{"compound": "ScZn₂SbO₆", "space_group": "No. 146", "system": "(011̄2) surface plane", "method": "r2SCAN", "remark": "may be polar", "surface energy per unit area [J/m^2]": 1.52}
{"compound": "Al₂Ni₆Ho₃", "space_group": "No. 229", "method": "r2SCAN", "mean atomic volume [Å^3/atom]": 15.6, "observed": "volume 15.96 Å³/atom (diffraction)"}
{"compound": "FeBa₂S₄", "space_group": "No. 11", "system": "neutral S-site vacancy", "method": "r2SCAN+rVV10", "change in net magnetic moment per vacancy [μB]": 0.41}
{"compound": "Ti₄LiS₈", "space_group": "No. 216", "system": "(100) surface plane", "method": "r2SCAN", "surface energy per unit area [J/m^2]": 0.33}
{"compound": "NaSc7Hf2N10", "space_group": "R3m", "system": "no spin", "method": "r2SCAN", "ρ_calc [g/cc]": 5.88, "crystal binding energy relative to isolated atoms [eV atom⁻¹]": 6.49}
{"compound": "Zr₃Y₄N₈", "space_group": "No. 213", "method": "HSE06", "theoretical Eg [eV]": 1.84}
{"compound": "Hf₅Ba₃O₁₃", "space_group": "No. 51", "system": "(001) surface plane", "method": "r2SCAN", "r2SCAN molecular adsorption energy of CH₄ [eV]": -0.18}
{"compound": "NbKN₂", "space_group": "No. 33", "method": "HSE06", "theoretical minimum vertical gap between the valence and conduction bands [eV]": 3.04}
{"compound": "Hf₂Si₃S", "space_group": "No. 63", "method": "r2SCAN", "ρ_calc [g/cc]": 7.96, "E_compound − E_competing phases [meV per atom]": 16, "crystal binding energy relative to isolated atoms [eV atom⁻¹]": 5.85, "D(EF) [per eV per atom]": 0.18}
{"compound": "perovskite CaCsH₃", "method": "r2SCAN+rVV10", "bulk modulus K [GPa]": 26}
{"compound": "Zr6CO", "space_group": "R32", "method": "r2SCAN", "mean atomic volume [Å^3/atom]": 18.6}
{"compound": "EuTi16Ge15O48", "space_group": "R3", "method": "r2SCAN+U+rVV10", "shear modulus μ [GPa]": 30, "tensile modulus [GPa]": 76}
{"compound": "β-CuI", "space_group": "No. 164", "method": "r2SCAN+D4", "ρ_calc [g/cc]": 5.96, "E_compound − E_competing phases [meV per atom]": 18, "observed": "CuI (marshite, F-43m): density 5.62 g/cm³ (298 K)"}
{"compound": "Cu₂SrO₂", "space_group": "No. 141", "system": "(100) surface plane", "method": "r2SCAN", "valence band maximum below the vacuum level [eV]": 3.79}
{"compound": "WVNa₅Se₈", "space_group": "No. 5", "method": "r2SCAN+rVV10", "bulk modulus K [GPa]": 18}
{"compound": "Sr9In2As6Te3", "space_group": "C2/m", "method": "HSE06", "theoretical minimum vertical gap between the valence and conduction bands [eV]": 1.54, "theoretical band gap with SOC [eV]": 1.45}
{"compound": "LuBi2InS6", "space_group": "Pmn21", "method": "r2SCAN+rVV10", "total magnetic moment per atom [Bohr magnetons per atom]": 0.00}
{"compound": "BC18O2F15", "space_group": "P-1", "system": "N on O's site", "method": "the study of a defect (r2SCAN+rVV10, against HSE06's band edges)", "formation energy of the defect with the Fermi level at mid-gap, under growth conditions that favour it [eV]": 2.26}
{"compound": "Zr5Ge2Si", "space_group": "I4/mcm", "method": "r2SCAN", "ρ_calc [g/cc]": 6.75, "E_compound − E_competing phases [meV per atom]": 36, "crystal binding energy relative to isolated atoms [eV atom⁻¹]": 5.95, "D(EF) [per eV per atom]": 0.52}
{"compound": "Th2GeTe", "space_group": "R-3m", "method": "r2SCAN", "total magnetic moment per atom [Bohr magnetons per atom]": 0.00}
{"compound": "Si₂BC₂P", "space_group": "No. 36", "system": "(010) surface plane", "method": "r2SCAN", "surface energy per unit area [J/m^2]": 2.22}
{"compound": "CoN", "space_group": "No. 131", "method": "r2SCAN", "formation energy per atom [eV atom⁻¹]": 0.37}
{"compound": "WTa₄Se₂", "space_group": "No. 139", "method": "r2SCAN+D4", "total magnetic moment per atom [Bohr magnetons per atom]": 0.00}
{"compound": "MgBaTe₂", "space_group": "No. 166", "method": "r2SCAN+rVV10", "ρ_calc [g/cc]": 5.10, "E_compound − E_competing phases [meV per atom]": 96, "crystal binding energy relative to isolated atoms [eV atom⁻¹]": 3.74}